DFT results

Calculations on CaCu2Ga2 (P4/nmm, tetragonal) with r2SCAN yield a volume of 17.4 Å³ per atom.
Calculations on DyNiAl (P-62m, hexagonal) with r2SCAN yield a volume of 17.8 Å³ per atom.
Calculations on Bi12TiO20 (I23, cubic) with r2SCANh yield a volume of 16.1 Å³ per atom. When it is measured, the volume is 16.09 Å³/atom (293 K, diffraction).
With PBEsol, we obtain for HfZr4N5 (I4/m, tetragonal) a volume of 11.7 Å³ per atom.
Calculations on CdSnP2 chalcopyrite with r2SCAN+rVV10 yield a volume of 25.2 Å³ per atom.
Calculations on Hf2Zn3 (I4/mmm, tetragonal) with r2SCAN yield a volume of 16.9 Å³ per atom.
With r2SCAN, we obtain for Hf4GaGe (P4/mcc, tetragonal) a volume of 19.4 Å³ per atom.
With HSE06, we obtain for Mg2InSbO6 (R3, rhombohedral) a volume of 11.2 Å³ per atom.
Calculations on PaVO5 (C2/c, monoclinic) with r2SCAN yield a volume of 17.1 Å³ per atom.
With r2SCAN, we obtain for Ca3ZnO (Pm-3m, cubic) a volume of 22.1 Å³ per atom.
With PBE0, we obtain for BaSrDy4O8 (Pmc2_1, orthorhombic) a volume of 15.1 Å³ per atom.
Calculations on Ga2GeO5 (Pnnm, orthorhombic) with r2SCAN+rVV10 yield a volume of 12.2 Å³ per atom.
Calculations on iseite (Mn2Mo3O8) with r2SCAN yield a volume of 11.4 Å³ per atom. As measured, it has a volume of 11.48 Å³/atom (293 K, diffraction).
With r2SCAN, we obtain for Mo2MnB2 (P4/mbm, tetragonal) a volume of 10.7 Å³ per atom.
With r2SCAN, we obtain for MoAl4 (Cmmm, orthorhombic) a volume of 17.5 Å³ per atom.
With r2SCAN, we obtain for Sr2La2O5 (Cmce) a volume of 15.9 Å³ per atom.